r2SCAN+D4 run on Ag2SiTeO6 (space group R3) finished: calculated Eg^dir = 0.994 eV
HSE06 run on TiSi₃O₈ (space group C2) finished: calculated Eg^dir = 6.324 eV
PBE run on GeSi₄ (space group R3m), +1.5% [112̄0] uniaxial strain finished: calculated Eg^dir = 1.133 eV
GFN1-xTB (tight binding) run on spinel trisilicon tetranitride finished: calculated Eg^dir = 4.548 eV; vs lab value: band gap 4.8 eV (cubic spinel, powder, soft X-ray absorption and emission spectroscopy)
HSE06 run on rocksalt rubidium hydride (space group Fm3̄m) finished: calculated Eg^dir = 3.883 eV; vs lab value: band gap 4.91 eV (powder, optical transmission)
LDA run on Sr₂ZrSnO₆ (space group I4/m), -1.6% [001] uniaxial strain finished: calculated Eg^dir = 4.135 eV
HSE06@PBE run on silicon(IV) oxide (space group Fd3̄m), +2.4% [001] uniaxial strain finished: calculated Eg^dir = 7.169 eV; vs lab value: unstrained SiO2 (P42/mnm): optical gap 8.75 eV (single crystal, 290 K, optical absorption threshold)
r2SCAN run on Sc₂InGaN₄ (space group P2/m) finished: calculated Eg^dir = 2.315 eV
PBEsol run on Sr₂ZrTiO₆ (space group I4/m) finished: calculated Eg^dir = 2.736 eV
HSE06@PBE run on GaB₇P₈ (space group Pmm2) finished: calculated Eg^dir = 1.150 eV
HSE06 run on CdHgBr₄, nanosheet, keeping the CdHgCl₄ lattice finished: calculated Eg^dir = 3.270 eV
PBEsol run on matlockite-type SrFBr (space group P4/nmm), -3% uniaxial strain along [110] finished: calculated Eg^dir = 4.815 eV
PBEsol run on Zr₂HfTiO₈ (space group Immm), (001)-plane biaxial strain: -1.6% finished: calculated Eg^dir = 2.728 eV
HSE06 run on CaSc₂SnO₆ (space group R3̄) finished: calculated Eg^dir = 5.652 eV
GFN1-xTB (tight binding) run on WMoS₂Se₂ (space group P3m1), under biaxial strain of +3% in the (0001) plane, other dimensions fixed finished: calculated Eg^dir = 0.942 eV; vs lab value: WMoS2Se2 (alloy, P63/mmc): optical gap 1.74 eV (nanostructure, UV-Vis absorbance)
PBE+D3 run on LaLiH₂F₂ (space group R3m), P = 8 GPa finished: calculated Eg^dir = 2.693 eV